DFT results

At the HSE06 level, K3P7S19 (No. 4) shows a calculated least direct gap of 3.05 eV.

According to HSE06, RbHS·H2O (No. 36) has a calculated least direct gap of 4.74 eV.

According to r²SCAN+rVV10, Tl2O2F (No. 12) has a calculated least direct gap of 0.82 eV.

At the HSE06+D3 level, CrTlS2 (No. 160) shows a calculated least direct gap of 1.93 eV and a density of 6.61 g/cm³.

According to HSE06, LuHoO3 (No. 155) (remark: 4f levels left out) has a calculated least direct gap of 5.83 eV.

According to HSE06, PtS2Br6 (No. 2) has a calculated least direct gap of 2.73 eV.

According to HSE06, Cs2Ga2Te3Se (Imm2) has a calculated least direct gap of 2.22 eV.

At the HSE06 level, Pt2TeCl4 (No. 6) shows a calculated least direct gap of 2.89 eV.

At the HSE06 level, RbCsO (No. 216) shows a calculated least direct gap of 3.42 eV, a density of 4.56 g/cm³ and an energy above competing phases of 55 meV/atom.

According to HSE06, LaRb3F6 (No. 146) has a calculated least direct gap of 7.98 eV.

According to HSE06, AgTe2I (No. 14) has a calculated least direct gap of 1.72 eV.

At the r²SCAN+rVV10 level, cesium hexachloroselenate (Cs2SeCl6) (No. 84) shows a calculated least direct gap of 3.21 eV.

According to r²SCAN+rVV10, LuTlS2 (No. 166) has a calculated least direct gap of 2.87 eV.

According to HSEsol, AlCd2LiS4 (No. 121) has a calculated least direct gap of 3.37 eV, a density of 3.66 g/cm³ and an energy above competing phases of 3 meV/atom.

At the HSEsol level, Ti2BaRaSe6 (No. 156) shows a calculated least direct gap of 0.29 eV, a density of 6.00 g/cm³ and an energy above competing phases of -2 meV/atom.

According to HSE06, W3O4Cl8 (No. 1) has a calculated least direct gap of 1.34 eV.

According to HSE06, SnSrS2 (No. 92) has a calculated least direct gap of 0.77 eV.

At the r²SCAN+U level, CoVF8 (C2/c) shows a calculated least direct gap of 2.57 eV.

According to r²SCAN+U, NiBiNa4O6 (No. 5) has a calculated least direct gap of 0.84 eV.

According to HSEsol, CuCdBS3 (P1) has a calculated least direct gap of 2.64 eV and a density of 4.66 g/cm³.

At the PBE level, AlGaO3 (No. 161) shows a calculated least direct gap of 3.75 eV. Experimentally, AlGaO3 (alloy, R-3c) has a band gap of 6.45 eV (film, XPS energy-loss onset).

According to HSE06, AlKCsF5 (No. 47) has a calculated least direct gap of 8.27 eV.

According to HSE06, titanium orthosilicate (TiSiO4) (No. 216) has a calculated least direct gap of 6.20 eV, a density of 1.91 g/cm³ and an energy above competing phases of 36 meV/atom.

At the HSE06 level, Y3K3Sb4 (No. 220) shows a calculated least direct gap of 1.44 eV.

According to r²SCAN, bismuth orthosilicate (Bi4Si3O12) (No. 217) has a calculated least direct gap of 4.61 eV. When Bi4Si3O12 (I-43d) is measured, the optical gap is 4.35 eV (single crystal, transmission cut-off wavelength).

According to HSE06, HgPtSe2 (C2/m) has a calculated least direct gap of 1.80 eV.

At the HSE06 level, TaPb2LiO5 (No. 99) shows a calculated least direct gap of 3.19 eV.

At the r²SCAN+rVV10 level, Co2S2BrCl (No. 25) shows a calculated least direct gap of 0.19 eV.

According to HSE06, Ba4O3(OH)2 (P-3m1) has a calculated least direct gap of 3.81 eV.

At the HSE06 level, Zr5O8Se2 (No. 119) shows a calculated least direct gap of 2.26 eV.

At the HSE06 level, K2Sr(CO3)2 (R-3m) shows a calculated least direct gap of 5.79 eV.

According to HSE06, Ta3Ba2KO10 (No. 107) has a calculated least direct gap of 3.96 eV.